Simulation summary

Hf₂ZrN₂ [R3m]
functional: Meep, on r²SCAN
ER of the wire-grid polarizer (WGP) at 193 nm: 30.4 dB
WGP transmission T (λ = 193 nm): 27 %

Pd₆SiSb₂ [P-62m]
functional: DFT-r2SCAN
intermediate-to-maximum principal plasma frequency ratio: 1
integrated solar absorptance A_sol of an optically flat surface: 41 %
light transmittance τ_v of a layer of thickness 10 nm under daylight illumination: 20 %
−Re(ε)/Im(ε) at a wavelength of 532 nm: 0.35
spectral reflectance at 532 nm: 60 %
reflectivity difference ΔR between polarisations at λ = 532 nm: 2 points

CdIn₇Ga₂ON₉ [P1]
functional: DFT-r2SCAN
theoretical band gap: 0.31 eV

InAlP₂ [P-4m2], bands: hse06, direction: fastest, kelvin: 300, field: 100, length: 50
functional: ensemble Monte Carlo (on r²SCAN's valleys corrected by HSE06)
Monte Carlo electron mobility along the field: 430 cm²/(V s)

Bi₁₂TiO₂₀ (1 1 0) surface [I23]
functional: DFT-r2SCAN
remark: may be polar
E_surf: 0.68 J m⁻²

WMoS4 [P-6m2]
functional: DFT-HSE06
theoretical band gap: 1.36 eV
experimental value: WMoS4 (alloy, P63/mmc): band gap = 1.4 eV (photoluminescence at ambient conditions)

Hf₃Co₂Cu₂Sb₄ [P-4m2], temperature: 300, bands: hse06, carriers: electrons, doping: 19
functional: r²SCAN's bands fitted to HSE06's (with spin-orbit coupling)
input bandgap (HSE06+SOC): 0.41 eV

CaHf₃S₆ [C2/m]
functional: r²SCAN+rVV10
volumetric mass density: 5.76 g/cc
E_compound − E_competing phases: -1 meV atom⁻¹
cohesion energy: 6.01 eV/atom
DOS at the Fermi level: 0.33 per eV per atom

Ta₃N [R-3c]
functional: r²SCAN, with independent particles
imaginary refractive index k of the film at 365 nm: 2.71
index of refraction of the film at 365 nm: 2.87

Cs₃Rb₆Tl₃Re₁₂Te₂₉Se [R3]
functional: DFT-HSE06
theoretical band gap: 1.61 eV

Gd3Y13O24 [P1]
functional: DFT-r2SCAN
V/N: 15.1 Å³/atom

Fe₃Co₄Ni₈Ga [I4/mmm]
functional: DFT-r2SCAN
V/N: 10.9 Å³/atom

Cu₂AlBSe₄ (1 0 2) surface [I-4]
functional: DFT-r2SCAN
E_surf: 0.45 J m⁻²

Li₁₁O₆ [P6₃/mmc]
functional: DFT-r2SCAN
volumetric mass density: 2.08 g/cc
E_compound − E_competing phases: 48 meV atom⁻¹
cohesion energy: 3.90 eV/atom

LuB₃O₆ [R3c]
functional: DFT-r2SCAN
remark: without LO-TO splitting
highest-frequency Γ mode without LO–TO splitting: 1454 cm-1

NaTaO₂ (0001) surface [P6₃/mmc]
functional: DFT-r2SCAN
remark: may be polar
E_surf: 1.76 J m⁻²